PBEsol predicts that trigonal BeHgZnS3 (space group P3m1) (remark: without LO-TO splitting) has a maximum zone-center phonon frequency (no LO-TO splitting) of 589 cm⁻¹.
PBEsol gives monoclinic CaTeO4 (space group P2/c) an average volume per atom of 13 Å³ per atom. In experiments on CaTeO4 (Pna21), the volume is 16.87 Å³/atom (293 K, diffraction).
vdW-DF-cx predicts that C15 TiCo2 has a density of states within about 0.4 eV of the Fermi energy of 1.424 states/eV per atom.
LAK gives cubic MnFe3 (space group Pm-3n) a density of states within about 0.4 eV of the Fermi energy of 0.687 states/eV per atom, a degree of spin polarisation around EF of -60.29 % and a maximum local spin moment of 3.386 Bohr magnetons.
PBEsol gives orthorhombic ordered Ta0.5Nb0.5W (space group Imm2) an incompressibility of 254 GPa.
HSE06 predicts that monoclinic Ga3PAsSb (space group Cm) (with the lattice vectors of Al3PAsSb) has a calculated band gap Eg of 1.1 eV.
HSE06 gives ScZrV2Bi2 (space group I4mm) a ΔEf of -0.3 eV atom⁻¹.
PBE0-1/3 predicts that monoclinic Ag2HgSnS3Se (space group Cm) (uniaxial [010] strain of +1%) has a calculated minimum direct band gap of 1.988 eV.
HSE06 gives monoclinic CdHg2In3Sb3Se3 (space group Cm) a calculated minimum direct band gap of 0.210 eV.
r2SCAN gives trigonal Cu3Te2 (space group P-3m1) a ΔEf of 0.0 eV atom⁻¹.
PBEsol gives rock-salt AgCl (space group Fm-3m) a unit-cell parameter a of 5.445 angstrom, a calculated density of 5.898 g/cc, an average nearest-neighbour interatomic distance of 2.722 angstrom and a mean bond length at the Cl site for 6-fold coordination of 2.722 angstrom. Measurements on it find a = 5.55 Å and a density of 5.589 g/cm³ (rock salt, 293 K, X-ray).
MN15 predicts that Zn3HgS2Se2 (space group R3m) has a calculated minimum direct band gap of 3.100 eV.
r²SCAN+SOC gives trigonal BaCaZn2In2 (space group P-3m1) a ΔEf of -0.5 eV atom⁻¹.
r2SCAN gives SrAg2Al (space group R-3m) a resistivity ρ at 300 K of 11 μΩ-cm.
LDA predicts that hexagonal ReMo3Se8 (space group P-6m2) has a density of states within about 0.4 eV of the Fermi energy of 0.317 states/eV per atom.
r2SCAN gives cubic Ag3TaSe4 (space group P-43m) a ΔEf of -0.5 eV atom⁻¹.